Computed values

Formula & Symmetry & System & Method & Remark & Result & measured \\
\hline
Bi$_6$Te$_5$Se & P3m1 & (0001) biaxial strain, ε$_∥$ = -3%, ε$_⊥$ = 0 & DFT (LDA) & doubtful: the k-points may have missed a band edge, or a crossing of bands & calculated direct band gap 0.178 eV & - \\
berlinite (aluminum phosphate) & - & - & DFT (LDA) & - & cell volume per atom 12.5 Å^3/atom & volume = 12.86 Å³/atom (diffraction) \\
PtCoGeSi & Pm & +3% biaxial strain in the (100) plane & DFT (PBE) & - & density of states within about 0.2 eV of the Fermi energy 0.200 states/eV per atom & - \\
CaAsO3 & Fm-3m & - & DFT (PBEsol) & - & electron effective mass 0.24 m0 & - \\
SnSi$_6$C$_7$ & I-4m2 & (001) biaxial strain, ε = +2% & DFT (LDA) & - & calculated band gap 0.92 eV & - \\
tetrataenite (NiFe) & - & - & DFT (r2SCAN) & - & density of states within about 0.2 eV of the Fermi energy 0.616 states/eV per atom; average band velocity magnitude at E$_F$ 4.926 10⁵ m/s; spin polarisation near the Fermi level -52.48 %; maximum atom-resolved spin moment 2.910 μB & Fe0.5Ni0.5 (alloy, Fm-3m): ordered moment = 2.6 μB (for Fe, neutron diffraction and magnetometry) \\
bismuth oxysulfide & R-3m & - & PBE+D3(BJ) & - & mass per unit volume 8.256 g/cc; mean nearest-neighbor separation 2.432 Å; length of lattice vector a 3.750 Å; lattice parameter c 23.89 Å; average of the 6 shortest interatomic distances from the S site 2.927 Å & - \\
titanium diselenide & P4$_2$/nmc & - & DFT (r2SCAN) & - & cell volume per atom 21.4 Å^3/atom & TiSe2 (P-3m1): volume = 21.80 Å³/atom (diffraction) \\